Q: What does PET-OMat-S (machine-learned potential) give for Mo6PtAl [Pm-3] (+0.8% biaxial strain in the (110) plane)?
A: The volume is 16 Å³/atom.

Task: estimate the GGA-PBEsol result for barium-I.
Answer: bulk modulus 9 GPa
Measurements on Ba (Im-3m) find a bulk modulus of 9.4 GPa (experimental value quoted from the phonon study of Mizuki et al. 1985).

Task: estimate the GFN1-xTB (tight binding) result for Ti4NbN5 (titanium niobium nitride) [C2/m] (uniaxial [100] strain of -1%).
Answer: volume 9 Å³/atom

Task: estimate the GFN1-xTB (tight binding) result for zinc-blende indium nitride.
Answer: bulk modulus 78 GPa
Experiment gives InN (P63mc) a bulk modulus of 125.5 GPa (powder, x-ray diffraction in a diamond-anvil cell).

Task: estimate the HSE06@PBE result for a two-dimensional (2D) nanosheet of ordered W0.5Mo0.5O3 (uniaxial strain εyy = +2%, y in-plane and ⊥ shortest lattice vector) (remark: doubtful).
Answer: ionization energy 10.0 eV

Q: What does WC give for beta-silicon nitride (15 GPa)?
A: The calculated band gap is 4.4 eV.
In experiments on Si3N4 (amorphous) at ambient pressure, the band gap is 4.8 eV (photoelectron spectroscopy).

Q: What does GGA-PBEsol give for the Na-Sn compound NaSn3 [Pm-3m] (remark: without LO-TO splitting)?
A: The highest zone-center phonon frequency is 173 cm-1.

Q: What does r²SCAN give for InScO3 (indium scandium oxide) [R-3c]?
A: The density is 5.601 g/cm³, the mean distance to the nearest neighbour is 2.052 Å, the lattice constant a is 5.509 Å, the lattice constant c is 14.06 Å and the mean distance from the Sc site to its 6 nearest neighbours is 2.101 Å.

Q: What does r²SCAN give for V12AlSn3 [Pmmm] (+1.5% biaxial strain in the (100) plane)?
A: The lattice constant a is 4.829 Å, the lattice constant b is 5.009 Å, the lattice constant c is 9.870 Å, the density is 6.916 g/cm³, the mean distance to the nearest neighbour is 2.462 Å and the shortest distance from Al to its first shell of neighbours is 2.658 Å.

Task: estimate the SevenNet-0 (machine-learned potential) result for Ga3PAs2 [Cc].
Answer: formation energy -0.4 eV/atom

Q: What does GGA-PBEsol give for rock-salt beryllium oxide?
A: The energy relative to the wurtzite structure is 425.7 meV/atom.

Q: What does PET-OMAD-S (machine-learned potential) give for In2VPO8 [Amm2] (+2.4% biaxial strain in the (001) plane)?
A: The energy relative to the unstrained cell is 8.768 meV/atom and the mean in-plane stress, positive in tension is 4.338 GPa.

Q: What does LDA give for AlNbO4 [P-4m2] (at 10 GPa) (remark: doubtful)?
A: The hole mass (harmonic mean over directions) is 1.051 m_e.

Task: estimate the GGA-PBE result for α-manganese telluride (remark: not the ground state).
Answer: volume 23 Å³/atom
Experimentally, it has a volume of 25.08 Å³/atom (diffraction).

Q: What does GW (G₀W₀@PBE) give for calcite-type GaBO3 [R-3c]?
A: The calculated band gap is 6.0 eV.

Task: estimate the PET-OMat-S (machine-learned potential) result for ZrNb3Si4 (zirconium niobium silicide) [Pmm2].
Answer: lowest optical phonon at the zone centre (negative if imaginary) -58.11 cm⁻¹

Task: estimate the r²SCAN result for Ga2YBN4 [Pm].
Answer: mean electron effective mass 0.22 m_e

Q: What does GGA-PBEsol give for a two-dimensional (2D) nanosheet of SnMgO2 (tin magnesium oxide)?
A: The hole mass (harmonic mean over directions) is 1.580 m_e.

Q: What does PET-MAD-S 1.6 (machine-learned potential) give for W2MoO9 (tungsten molybdenum oxide) [P-3m1] (+1.5% biaxial strain parallel to (0001))?
A: The volume is 14 Å³/atom.

Task: estimate the r²SCAN result for GeSi5 [Cm] (+2.4% biaxial strain parallel to (001)).
Answer: lattice constant a 11.04 Å, lattice constant b 3.947 Å, lattice constant c 12.58 Å, density 2.581 g/cm³, mean distance to the nearest neighbour 2.382 Å and shortest distance from Ge to its first shell of neighbours 2.420 Å

Q: What does PBE+D4 give for CuCaAlAs2 (copper calcium aluminum arsenide) [Pmmm]?
A: The formation energy is -0.1 eV/atom.

Task: estimate the optB88-vdW result for Hf4ZrSe10 [P-3m1] (+2.4% biaxial strain in the (0001) plane, other dimensions held).
Answer: calculated smallest direct gap 0.941 eV

Task: estimate the HSE06@PBE result for Hf3Si3N8 [Pm].
Answer: calculated band gap 3.5 eV

Task: estimate the SCAN result for Mg6SnZnSe8 (magnesium tin zinc selenide) [C2/m].
Answer: hole mass (harmonic mean over directions) 0.576 m_e

Q: What does GGA-PBE give for BaTi2NbO6 [R32] (at 6 GPa)?
A: The density of states within about 0.2 eV of the Fermi level is 0.801 states/eV per atom.

Q: What does HSE06@PBE give for ordered Mg0.5Zn0.5O [P-4m2] (8 GPa)?
A: The calculated band gap is 4.0 eV.
When Mg0.5Zn0.5O (alloy) is measured, the band gap is 4.5 eV (film, metastable solid solution).

Task: estimate the PET-OMAD-S (machine-learned potential) result for PtSeTe [P-3m1] (P-3m1-type order, 25% pairs of dissimilar atoms) (remark: doubtful: it includes the strain energy of another functional's geometry).
Answer: formation energy -0.4 eV/atom

Q: What does PBE+U give for Eu2CrGa8 [P4/mmm]?
A: The net magnetic moment is 1.0 μB/atom.

Q: What does GGA-PBEsol give for Sn4S2TeSe [Pm] (6 GPa)?
A: The volume is 23 Å³/atom.

Q: What does PBE+D3(BJ) give for CdSnO2 (cadmium tin oxide) [P4mm]?
A: The volume is 17 Å³/atom.

Q: What does LDA give for TaMo4 [R-3m]?
A: The density of states within about 0.2 eV of the Fermi level is 0.832 states/eV per atom.

Q: What does LDA give for Zn3InGaO6 (zinc indium gallium oxide) [R3m]?
A: The hole mass (harmonic mean over directions) is 0.836 m_e.